Simulation summary

In the lab, WSSe (alloy, P63/mmc) shows an optical gap of 1.77 eV (1 layer, micro-photoluminescence peak). HSE06@PBE predicts that WSSe [R3m] has a calculated lowest direct band-gap energy E_dir of 2.315 eV.
HSE06@PBE predicts that Au2GaAlS4 [I-4] has a calculated lowest direct band-gap energy E_dir of 1.191 eV.